Computed values

HfWTi<sub>2</sub>Si<sub>4</sub> (hafnium tungsten titanium silicide) (space group Pmm2)
functional: HSE
theoretical VBM–CBM gap: 0.00 eV

Pt<sub>3</sub>S<sub>2</sub> (platinum sulfide) (space group R32)
functional: r²SCAN
theoretical VBM–CBM gap: 0.00 eV

BaSe<sub>3</sub> (barium selenide) (space group P-42<sub>1</sub>m), at p = 0.5 GPa
functional: ωB97X
theoretical VBM–CBM gap: 6.66 eV
measured: BaSe3 (P-421m) at ambient pressure: band gap 1.6 eV (powder, optical absorption edge)

In<sub>2</sub>YKI<sub>5</sub>Cl (space group P1)
functional: HISS
theoretical VBM–CBM gap: 3.73 eV

Ba<sub>2</sub>Nb<sub>2</sub>O<sub>7</sub> (barium niobium oxide) (space group C2/m), +1.5% [010] uniaxial strain
functional: HSE
theoretical VBM–CBM gap: 5.79 eV

Ti3Zr (space group Pmm2)
functional: HISS+SOC
theoretical VBM–CBM gap: 0.00 eV
measured: Ti0.75Zr0.25 (alloy, α (hcp), P63/mmc): band gap 0 eV (a metal, no gap)

Mo<sub>2</sub>BP (space group P6<sub>3</sub>/mmc)
functional: AM05
theoretical VBM–CBM gap: 0.00 eV

V-Mo-Cu compound V<sub>2</sub>MoCu (space group P4/nmm)
functional: HSE12
theoretical VBM–CBM gap: 0.00 eV